DFT (r2SCAN) run on Ga3BeAsTe4 (P1) finished: volume = 27.5 Å3/atom
DFT (PBE) run on HfAs (Fm-3m) finished: volume = 19.9 Å3/atom
DFT (r2SCAN) run on PtLa4BaSi4 (Cmcm) finished: volume = 27.4 Å3/atom
DFT (r2SCAN) run on Be2PtRh (Fm-3m) finished: volume = 10.8 Å3/atom
DFT (PBE) run on cubic Th3P4-type Ti3N4 finished: volume = 9.2 Å3/atom
DFT (PBEsol) run on RbSiB (C2/m) finished: volume = 22.4 Å3/atom
DFT (r2SCAN) run on SnLaSbO6 (P312) finished: volume = 14.3 Å3/atom
HSEsol run on Cu2RbBr3 (Cmcm) finished: volume = 27.8 Å3/atom
DFT (r2SCAN) run on CrSi2P2Br2 (Cm) finished: volume = 23.7 Å3/atom
DFT (r2SCAN) run on Cs4CuO3 (Cmcm) finished: volume = 32.5 Å3/atom
DFT (PBE) run on KPF6 (R-3m) finished: volume = 14.6 Å3/atom; vs lab value: KPF6 (Pa-3): volume = 14.32 Å³/atom (diffraction)
DFT (r2SCAN) run on ReGaSi (P3212) finished: volume = 13.6 Å3/atom
DFT (r2SCAN) run on RhNaF6 (R-3) finished: volume = 14.1 Å3/atom
DFT (r2SCAN) run on AlGaMgO4 (Imma) finished: volume = 9.6 Å3/atom
DFT (PBE) run on AgRbTe (P4/nmm) finished: volume = 33.8 Å3/atom
hybrid DFT (HSE06) run on MnK2O2 (Ibam) finished: volume = 17.5 Å3/atom
DFT (r2SCAN) run on NaFe4As4 (P4mm) finished: volume = 21.4 Å3/atom
DFT (r2SCAN) run on HgLiO (R-3m) finished: volume = 14.9 Å3/atom
hybrid DFT (HSE06) run on AlPO4 (P21) finished: volume = 15.9 Å3/atom; vs lab value: AlPO4 (P3121): volume = 12.89 Å³/atom (diffraction)
DFT (PBE) run on MnCrGeC (P63mc) finished: volume = 11.2 Å3/atom
DFT (r2SCAN) run on CuLuSrSe3 (Cmcm) finished: volume = 23.8 Å3/atom
r2SCAN+rVV10 run on TaTlF6 (R-3) finished: volume = 15.4 Å3/atom
r2SCAN+rVV10 run on Cu2TlSb2 (I4/mmm) finished: volume = 22.4 Å3/atom
r2SCAN+rVV10 run on ClO2F (P-1) finished: volume = 15.2 Å3/atom